Computed values

compound; symmetry; method; volume per atom [Å³ per atom]; experimental value
monoclinic Al3Pt2Sr; C2/m, #12; DFT (r2SCAN); 19.1; -
triclinic Bi25O39Ti; P1, #1; r2SCAN+U; 16.6; -
trigonal Al2Br8CsCu; P-3, #147; r2SCAN+rVV10; 29.9; -
ZnIn2TeS3; P1; r2SCAN+rVV10; 26.2; -
orthorhombic AlCa5Mg2; Pbam, #55; DFT (r2SCAN); 32.6; -
monoclinic HI2Tl2; C2/m, #12; r2SCAN+rVV10; 33.8; -
triclinic C3H9N3O3; P-1, #2; r2SCAN+rVV10; 9.0; volume 9.51 Å³/atom (120 K, diffraction)
hexagonal La7Pd3; P63mc, #186; DFT (r2SCAN); 30.8; -
rhombohedral CLa8N3O4; R-3m, #166; DFT (r2SCAN); 18.1; -
tetragonal HfTi3Zn2; P4/mmm, #123; DFT (r2SCAN); 16.9; -
orthorhombic ditantalum silicide (Ta2Si); Pnma, #62; DFT (r2SCAN); 16.2; -
hexagonal BaH3NaPt; P63/mmc, #194; DFT (r2SCAN); 16.4; -
tetragonal Al2MnTe4; I-4, #82; r2SCAN+rVV10; 31.4; -
Pd8BiP2; C2/m; DFT (r2SCAN); 15.8; -
RbTlY2S4; P-6m2; r2SCAN+rVV10; 26.3; -
PdAu5Bi4; I4; DFT (r2SCAN); 22.9; -
monoclinic CaGeO5Pd; C2/c, #15; DFT (r2SCAN); 12.0; -
tetragonal Nd2O2OsP2Ru; P-4m2, #115; DFT (r2SCAN); 16.8; -
rhombohedral Er2Zn17; R-3m, #166; DFT (r2SCAN); 15.3; volume 15.95 Å³/atom (diffraction)
AcIF2; P-3m1; r2SCAN+rVV10; 24.0; -
ScZrP2; R-3m; DFT (r2SCAN); 18.6; -
orthorhombic InLiMgO3; Imm2, #44; DFT (r2SCAN); 10.2; -
Sc2Fe3Ir; R-3m; DFT (r2SCAN); 15.3; -
RbCu2(CN)3·H2O; P21/c; r2SCAN+rVV10; 14.6; volume 15.65 Å³/atom (diffraction)